{"compound": "Cr3Si-type Nb3Si", "lab value": "Nb3Si (Pm-3m): volume = 18.79 Å³/atom (diffraction)", "method": "r2SCAN", "volume per atom [Å^3/atom]": 16.6}
{"compound": "Ag2ZnF5 (silver zinc fluoride)", "space_group": "Cc", "method": "r2SCAN", "magnetic moment [μ_B/atom]": 0.12}
{"compound": "Cs2PaCl2F4", "space_group": "C2/m", "method": "HSE06", "calculated direct band gap [eV]": 3.59}
{"compound": "Sr2Ge2Bi", "space_group": "Cmmm", "method": "r²SCAN+rVV10", "absorption cross section per unit volume of a small sphere in water from 400 to 700 nm [μm²/μm³]": 11, "absorption cross section per unit volume of a small sphere in water from 700 to 1350 nm [μm²/μm³]": 11}
{"compound": "C6H14Cl4N4", "space_group": "Pnnm", "method": "r²SCAN+rVV10", "enthalpy of formation [eV per atom]": -0.41}
{"compound": "Au4Ga2Sn5 intermetallic", "space_group": "C2/m", "method": "r2SCAN", "compression modulus [GPa]": 69}
{"compound": "SrNbO2N", "space_group": "Ima2", "method": "r2SCAN", "electron band mass [mₑ]": 0.35}
{"compound": "Sc4CoBi intermetallic", "space_group": "C2/c", "method": "r2SCAN", "shortest Sc–Co bond length [Å]": 2.60, "shortest Sc–Bi bond length [Å]": 3.07}
{"compound": "Sc13Os3Br16 (scandium osmium bromide)", "space_group": "Pnnm", "method": "r²SCAN+rVV10", "net spin magnetic moment including spin–orbit interaction [μB per formula unit]": 0.93}
{"compound": "RbCuInCl6 (rubidium copper indium chloride)", "space_group": "C2", "method": "r²SCAN+rVV10", "electron effective mass along a direction 5° from [101] [mₑ]": 8.4, "electron effective mass along the b axis [mₑ]": 8.5, "effective mass of electrons in the [10−1] direction [mₑ]": 24}
{"compound": "La5Mo4O16 (lanthanum molybdenum oxide)", "space_group": "P1", "method": "r²SCAN+U", "modulus of elasticity in shear [GPa]": 59.2, "Young's modulus (Y) [GPa]": 155, "Poisson's ratio ν": 0.31, "ρ [g/cc]": 6.64, "bulk modulus (K) [GPa]": 135, "universal anisotropy": 0.47}
{"compound": "Ba3PdP4 (barium palladium phosphide)", "space_group": "Immm", "method": "r²SCAN+rVV10", "shortest P–P distance [Å]": 2.24, "shortest Pd–P bond length [Å]": 2.43, "shortest Ba–P bond length [Å]": 3.22}
{"compound": "pentlandite Co8FeS8", "method": "r2SCAN", "number of electrons in occupied 3d states per Co atom": 7.9, "occupied Co 3d band centre relative to EF [eV]": -2.05, "number of electrons in occupied 3d states per Fe atom": 6.9, "occupied Fe 3d band centre relative to EF [eV]": -1.61, "number of electrons in occupied 3p states per S atom": 4.4, "occupied S 3p band centre relative to EF [eV]": -5.53}
{"compound": "Ti2TaNbC4 (titanium tantalum niobium carbide)", "space_group": "P2/m", "method": "r2SCAN", "reflectance (λ = 450 nm) [%]": 41, "reflectance (λ = 550 nm) [%]": 33, "reflectance (λ = 633 nm) [%]": 32, "reflectance (λ = 650 nm) [%]": 32}
{"compound": "copper antimony disulfide (CuSbS2)", "space_group": "Cc", "lab value": "CuSbS2 (phase not stated): band gap = 1.55 eV (300 K, indirect, optical absorption)", "method": "HSE06", "calculated energy band gap [eV]": 1.61}
{"compound": "Mn5Si2O10", "space_group": "P2_1/c", "method": "HSE06", "calculated direct band gap [eV]": 2.86}